Task: estimate the SevenNet-l3i5 (machine-learned potential) result for Ta3ZnN (Cmcm).
Answer: isotropic shear modulus μ (Hill approximation) 62.56 GPa, E_Hill 169.2 GPa, Voigt-Reuss-Hill Poisson ratio ν_VRH 0.352, aggregate compressional wave velocity VP 4.405 km/s, polycrystalline transverse sound velocity 2.103 km/s and Debye temperature from elastic wave velocities 288.0 K

Task: estimate the HSE result for TaHf7N4 (P3m1) (+0.8% biaxial strain in the (0001) plane).
Answer: D(E) averaged from about 0.4 eV below to about 0.4 eV above EF 0.419 states/eV per atom, E(ε) − E(0) 2.533 meV/atom and mean biaxial stress (tension positive) 3.409 GPa

Task: estimate the BLYP result for Au2CdGeS3Se (Cm).
Answer: electron band mass 0.30 m_0

Task: estimate the vdW-DF3-opt2 result for Zr3Co2Cu (Cmmm).
Answer: calculated band gap 0.00 eV

Task: estimate the r²SCAN result for WCrCo6 (Pmm2) (remark: doubtful).
Answer: calculated density 10.86 g cm⁻³, average nearest-neighbor distance ⟨dNN⟩ 2.460 Å, length of lattice vector a 4.083 Å, b-axis lattice constant 5.017 Å, unit-cell parameter c 4.401 Å and mean distance d_avg of the 12 nearest atoms from the Co site 2.515 Å

Q: What does AM05 give for CaRuCuSi2 (C2)?
A: The D(E) averaged from about 0.4 eV below to about 0.4 eV above EF is 0.470 states/eV per atom.

Task: estimate the PBEsol+DMFT result for CrV2NbN4 (I-4m2).
Answer: largest lasting magnetic moment of any d shell in the paramagnetic regime 2.522 Bohr magnetons and max. instantaneous d moment 2.809 Bohr magnetons

Task: estimate the TASK result for IrSbP (P2_1/c) (+1.6% biaxial strain in the (001) plane) (remark: doubtful).
Answer: direction-averaged hole mass mh (harmonic mean) 0.295 m_0

Task: estimate the GGA-PBEsol result for Sc6Cu2ZnAg3 (I4mm).
Answer: bulk modulus B 92 GPa

Q: What does PBE0 give for Zn3MgS4 (Cmmm)?
A: The photon energy at which the absorption coefficient reaches 10 μm⁻¹ is 4.338 eV, the reflectivity R(λ = 589 nm) is 20.47 %, the index of refraction at 589 nm is 2.652, the optical extinction coefficient at a wavelength of 589 nm is 0.002, the index of refraction at 193 nm is 3.582 and the optical extinction coefficient at a wavelength of 193 nm is 2.130.

Q: What does GGA-PBEsol give for Mg3Zn2CdS3Se3 (Cm)?
A: The formation energy is -0.99 eV atom⁻¹.

Task: estimate the r²SCAN result for Ge7STe6 (R-3m).
Answer: cell volume per atom 25.5 A^3/atom

Q: What does HISS give for InSnBi (P-43m) (on the lattice of AuSnBi)?
A: The calculated band gap is 0.00 eV.

Q: What does LDA give for ZrGe2 (P4/nmm) (remark: doubtful: it includes the strain energy of another functional's geometry)?
A: The formation energy is -0.43 eV atom⁻¹.

Task: estimate the MACE-MPA-0 (machine-learned potential) result for CsLaCdCl6 (P312) (remark: without LO-TO splitting).
Answer: highest optical phonon frequency at Γ 229 cm^-1

Q: What does PET-OMAD-S (machine-learned potential) give for Ga2BPAs2 (Imm2)?
A: The cell volume per atom is 18.3 A^3/atom.

Q: What does HSE give for Y3ScPt4Ag4 (Cm)?
A: The cell volume per atom is 19.9 A^3/atom.

Q: What does WC give for Ca5Pt2Sn (I4/mcm) (on the lattice of Sr5Pt2Sn)?
A: The D(E) averaged from about 0.4 eV below to about 0.4 eV above EF is 0.493 states/eV per atom.

Task: estimate the revTPSS result for Ge2Sb2Se5 (P-3m1) (P-3m1 order with 14% unlike pairs) (remark: doubtful: it includes the strain energy of another functional's geometry).
Answer: total energy with respect to the P-3m1 configuration with 29% unlike-atom pairs 27.56 meV/atom

When Mn3Si (Fm-3m) is measured, the volume is 11.71 Å³/atom (diffraction).
Q: What does LDA give for Mn3Si (P63/mmc) (remark: not the ground state; doubtful)?
A: The cell volume per atom is 10.3 A^3/atom.

Q: What does r²SCAN give for GaAl4As5 (I-4m2)?
A: The aggregate compressional wave velocity VP is 5.823 km/s, the polycrystalline transverse sound velocity is 3.361 km/s and the Debye temperature from elastic wave velocities is 391.6 K.

Task: estimate the r2SCAN-L result for HZnOF (Pmn2_1) (remark: doubtful: it includes the strain energy of another functional's geometry).
Answer: formation energy -1.73 eV atom⁻¹

Q: What does r²SCAN give for WCrNi6 (Pmm2) (+2% uniaxial strain along [010])?
A: The D(E) averaged from about 0.4 eV below to about 0.4 eV above EF is 0.858 states/eV per atom and the highest spin moment of any atom is 2.694 Bohr magnetons.

Task: estimate the GGA-PBEsol result for Ba2Se3 (P-1).
Answer: isotropic shear modulus μ (Hill approximation) 9.22 GPa, E_Hill 25.55 GPa, Voigt-Reuss-Hill Poisson ratio ν_VRH 0.386, aggregate compressional wave velocity VP 3.092 km/s and polycrystalline transverse sound velocity 1.332 km/s